First-principles data

CoIrNi₂Si₄ [Pmm2, orthorhombic] was studied in OFR2, where its net moment equals 0.04 μB/atom.
Within PET-OMat-S (machine-learned potential), UNiP2 [P4/nmm] (+0.5% biaxial strain in the (001) plane) is found to have a volume of 15.9 Å³/atom.
Ag2FeSnS4 [Fmm2] (+1% biaxial strain in the (001) plane) was studied in r2SCAN meta-GGA, where its largest spin moment on one atom equals 3.300 μB.
tetrataenite (FeNi) (-1.2% axial strain in the [001] direction) was studied in EAM (force field), where its energy relative to the unstrained cell equals 0.472 meV/atom and its uniaxial stress, positive in tension equals -1.172 GPa.
Within MS-B86bl, Cu₃Ni [P4/mmm, tetragonal] is found to have a volume of 11.2 Å³/atom.
La₃Cu [Imm2, orthorhombic] was studied in DFT-LDA, where its density of states within about 0.2 eV of the Fermi level equals 1.216 states/eV per atom and its mean Fermi velocity equals 2.552 10⁵ m/s.
Experimentally, unstrained SnS (orthorhombic, Pnma) has an electron mass of 0.45 m_e (density-of-states). Within r2SCAN meta-GGA, TlI-type tin monosulfide ((010) biaxial strain, ε = +2%) is found to have a mean electron mass of 0.24 m_e.
In the lab, C4H8N2O4 (C2/m) shows a = 8.205, b = 10.506, c = 4.146 Å (X-ray diffraction, on the paper's own axes). C4H8N2O4 [C2/m] was studied in HSE06+D3, where its lattice constant a equals 8.019 Å, its lattice constant b equals 10.46 Å, its lattice constant c equals 4.219 Å, its density equals 1.480 g/cm³, its mean distance to the nearest neighbour equals 1.125 Å and its β of the conventional cell equals 110.0 °.